{"compound": "monoclinic CuGeO3", "space_group": "P2/m, no. 10", "method": "r²SCAN+U+rVV10", "shear modulus [GPa]": 22, "Young's modulus [GPa]": 55}
{"compound": "monoclinic NbZrO4", "space_group": "C2/m, no. 12", "system": "neutral zirconium monovacancy, zirconium chemical potential at its upper limit", "method": "r2SCAN", "formation energy [eV]": 4.40}
{"compound": "cubic Tb2Ge2O7", "space_group": "Fd-3m, no. 227", "method": "r²SCAN+rVV10", "remark": "4f moments left out", "magnetic moment [μB per atom]": 0.00}
{"compound": "orthorhombic Ru2Pt2Cu3CaO12", "space_group": "Pmmn, no. 59", "method": "r2SCAN", "formation energy [eV per atom]": -1.10}
{"compound": "rhombohedral AlGaSi2Se2", "space_group": "R-3m, no. 166", "method": "r²SCAN+rVV10", "magnetic moment [μB per atom]": 0.00}
{"compound": "orthorhombic BiLiS2", "space_group": "Fdd2, no. 43", "method": "HSE06 with spin-orbit coupling", "computed band gap [eV]": 0.18}
{"compound": "Ba5(AsO4)3F", "space_group": "P63/m", "system": "carriers: electrons", "method": "HSE06 with spin-orbit coupling where it matters, over all directions", "electron effective mass [electron masses]": 0.45}
{"compound": "BaSc6In7Te14", "space_group": "R-3", "method": "r²SCAN+rVV10", "remark": "with spin-orbit coupling", "energy above competing phases [meV/atom]": 62}
{"compound": "orthorhombic AlGa3N4", "space_group": "Pmn21, no. 31", "method": "r2SCAN", "formation energy [eV per atom]": -0.90}
{"compound": "orthorhombic MgBaH3Br", "space_group": "Pnma, no. 62", "method": "r²SCAN0", "magnetic moment [μB per atom]": 0.00}
{"compound": "monoclinic InHgK3TeS3", "space_group": "P21/c, no. 14", "method": "HSE06", "computed least direct gap [eV]": 2.39, "computed band gap with spin-orbit coupling [eV]": 2.23}
{"compound": "Ba6Ca6Mg(CO3)13", "space_group": "R3", "method": "an estimate of Ce³⁺'s light (PBEsol ΔSCF and a learned potential's force constants)", "estimated Stokes shift of Ce³⁺ [eV]": 0.28, "estimated width of each of Ce³⁺'s two emission bands at 300 K [meV]": 217}
{"compound": "hexagonal Cd10Ag11Rb3", "space_group": "P-6, no. 174", "method": "r²SCAN+rVV10", "mean surface energy of the equilibrium shape [J/m²]": 0.29, "share of the equilibrium shape on its main form of face [%]": 68, "flatness of the equilibrium shape": 4.2, "elongation of the equilibrium shape": 1, "sphericity of the equilibrium shape": 0.66, "formation energy of a 5 nm particle [eV per atom]": 0.061}
{"compound": "triclinic Bi8Ge3O18", "space_group": "P1, no. 1", "method": "r2SCAN", "density [g/cm³]": 7.80, "energy above competing phases [meV/atom]": 94, "cohesive energy [eV/atom]": 4.20}
{"compound": "cubic Ti3HfN4", "space_group": "Pm-3m, no. 221", "system": "(100)-oriented surface, sites: 1", "method": "RPA, on RPBE's structures", "adsorption energy of H in the RPA [eV]": -0.15}
{"compound": "monoclinic TaZr8Hf11Zn19N40", "space_group": "Cm, no. 8", "method": "r2SCAN", "density [g/cm³]": 8.03, "energy above competing phases [meV/atom]": 37, "cohesive energy [eV/atom]": 5.46, "states at Fermi level [per eV per atom]": 0.14}